Compound & Symmetry & Theory & Remark & Cell volume per atom [Å³ per atom] & measured \\
\hline
SbAsP₂ & P1, triclinic & PBE+D3(BJ) & - & 21.3 & - \\
Ti₂AlCuO₆ & R3, rhombohedral & DFT (PBE) & - & 10.1 & - \\
Nb₂O₅ & Pmmn, orthorhombic & r2SCAN meta-GGA & - & 14.0 & Nb2O5 (C2/c): volume 11.91 Å³/atom (diffraction) \\
Al₂GaInSb₃As & Pm, monoclinic & PET-OMat-S (machine-learned potential) & - & 30.0 & - \\
TiZrSr₂O₆ & I4/m, tetragonal & DFT (PBEsol) & - & 12.7 & - \\
YLaO₃ & R32, rhombohedral & SevenNet-l3i5 (machine-learned potential) & - & 16.3 & - \\
MgCdSSe & Pmm2, orthorhombic & DFT (PBEsol) & - & 26.0 & - \\
H₄AsF & Cmc2₁, orthorhombic & SevenNet-l3i5+D3(BJ) (machine-learned potential) & - & 21.8 & - \\
ordered Sc₀.₅In₀.₅N & P4/mmm, tetragonal & PET-OMAD-S (machine-learned potential) & - & 11.9 & - \\
Ca₃AsBr₃ & Pm3̄m, cubic & PET-OMat-S (machine-learned potential) & - & 30.3 & - \\
PtSn₃S₃Se₃Te₂ & Pm, monoclinic & MACE-MPA-0 (machine-learned potential) & doubtful: it relaxed to a cell whose proportions differ from the given one's by over 8% & 29.0 & - \\
CdZnO2 & Pmc21 & DFT-LDA & - & 13.4 & - \\